According to DFT (r2SCAN), SnRh$_{2}$As [P$\bar{6}$m2] has a root-mean-square Fermi velocity of 7.58 10⁵ m/s, a plasma frequency along a of 7.04 eV, a plasma frequency along b of 7.04 eV and a plasma frequency along c of 4.29 eV.

At the r²SCAN+rVV10 level, NdSBr [P21/c] shows a volume of 28.0 Å³ per atom. Experiment gives it a volume of 27.81 Å³/atom (diffraction).

According to r²SCAN+rVV10, InCd$_{2}$CuSe$_{4}$ [I$\bar{4}$2m] has a magnetic moment of 0.00 μB per atom.

According to hybrid DFT (HSE06), TiMgDy$_{2}$O$_{6}$ [P2$_{1}$/c] (temperature: 300) has a lattice thermal conductivity along c at 300 K by the Boltzmann equation in HSE06 of 4.78 W/(m K).

According to DFT (r2SCAN), Rh$_{6}$FeB$_{3}$ [Cm] has a magnetic moment of 0.49 μB per atom. In the lab, Rh6FeB3 (alloy, P63mc) shows a saturation moment per atom of 0.36 μB (magnetisation measurement).

At the DFT (r2SCAN) level, Zr3TiN4 [R-3m] shows a spread of the superconducting gap over the Fermi surface in r2SCAN, with any correction for spin-orbit coupling of 34 %, a London penetration depth without defects in r2SCAN, with any correction for spin-orbit coupling of 38 nm, a coherence length without defects in r2SCAN, with any correction for spin-orbit coupling of 43 nm, a product of λ and the phonons' mean square energy in r2SCAN, with any correction for spin-orbit coupling of 1166 meV² and a logarithmic mean energy of the phonons that couple of 29.1 meV.

According to DFT (r2SCAN), a (10$\bar{1}$0)-oriented Ti$_{4}$PN$_{3}$ surface [P6$_{3}$/mmc] has a surface energy of 1.85 J/m².

According to hybrid DFT (HSE06), MgBeSn2As4 [I-4] has a least vertical distance from the electrons' band to the next, near its edge, in HSE06, up to 5 eV of 0.39 eV.

At the DFT (r2SCAN) level, In$_{2}$MgCu$_{2}$S$_{5}$ [C222$_{1}$] shows a formation energy of -0.83 eV per atom.

At the r²SCAN+D4 level, WTeSe [P-3m1] shows a magnetic moment of 0.00 μB per atom.

At the hybrid DFT (HSE06) level, In$_{3}$LiSb$_{2}$Te$_{2}$ [P$\bar{4}$m2] shows a theoretical least direct gap of 0.92 eV.

At the Meep, on r²SCAN+rVV10 with the gap of HSE06 level, In$_{3}$Cu$_{3}$O$_{8}$ [P$\bar{1}$] shows a wire-grid extinction ratio at 365 nm of 6.6 dB and a wire-grid transmittance at 365 nm of 78 %.